Calculated properties

In2SiGeO7 in Cm, -1.6% uniaxial strain along [001]
functional: PBE
calculated min. direct gap: 2.491 eV

tetragonal SrPbHf$_2$O$_6$ (strontium lead hafnium oxide) in P4/mmm
functional: HSEsol
calculated min. direct gap: 4.552 eV

monoclinic SiCO$_4$ in P2, -1.2% isotropic strain within the (010) plane
functional: RPBE
calculated min. direct gap: 6.842 eV

wurtzite beryllium oxide, -1.5% [0001] uniaxial strain
functional: GW (G0W0 from PBE)
calculated min. direct gap: 10.37 eV
expt.: unstrained BeO (P63mc): band gap = 10.6 eV

Sr3Hf2SnO9 in P-3m1
functional: PBE0@PBE
calculated min. direct gap: 7.069 eV

BaZn2CTe in P3m1
functional: PBE
remark: doubtful: the gap is so narrow that the bands may be crossed or inverted
calculated min. direct gap: 0.095 eV

cuprite cuprous oxide, +1.2% isotropic strain within the (001) plane
functional: HSE03
calculated min. direct gap: 1.767 eV
expt.: unstrained Cu2O (Pn-3m): band gap = 2.1 eV (direct)

cubic Li$_2$S (lithium sulfide) in Fm-3m, lattice fixed to that of Li$_2$Se
functional: GW (G0W0 from PBE)
calculated min. direct gap: 5.226 eV

trigonal MgZn$_2$O$_3$ (magnesium zinc oxide) in P3m1, -2% [1-100] uniaxial strain
functional: HSE06@PBE
calculated min. direct gap: 3.049 eV
expt.: MgZn2O3 (alloy, P63mc): band gap = 3.99 eV (film, optical transmission)

tetragonal KBiTi$_2$O$_6$ (potassium bismuth titanium oxide) in P4/mmm
functional: PBE
calculated min. direct gap: 2.191 eV
expt.: K0.5Bi0.5TiO3 (alloy, P4mm): optical gap = 3.01 eV (ceramic, direct, (αhν)^2 plot, UV-visible Tauc plot)

InGaP2 in Cm
functional: PBEsol
calculated min. direct gap: 1.012 eV
expt.: InGaP2 (alloy, F-43m): band gap = 1.9 eV (295 K)

Na3Cl2I in P-3m1, +2.4% biaxial strain in the (0001) plane, other dimensions held
functional: PBEsol
calculated min. direct gap: 2.889 eV

tetragonal Sr$_2$ZrTiO$_6$ (strontium zirconium titanium oxide) in I4/m, +1.5% isotropic strain within the (001) plane
functional: mBJ
calculated min. direct gap: 3.460 eV

trigonal ZnSiN$_2$ (zinc silicon nitride) in P3m1
functional: LDA
calculated min. direct gap: 1.090 eV

RbTlPtI6 in F-43m
functional: PBEsol
remark: doubtful: the gap is so narrow that the bands may be crossed or inverted
calculated min. direct gap: 0.125 eV

monoclinic ordered Ge$_{0.5}$Si$_{0.5}$O$_2$ in P2$_1$, lattice fixed to that of SnSiO$_4$
functional: PBE0
calculated min. direct gap: 6.762 eV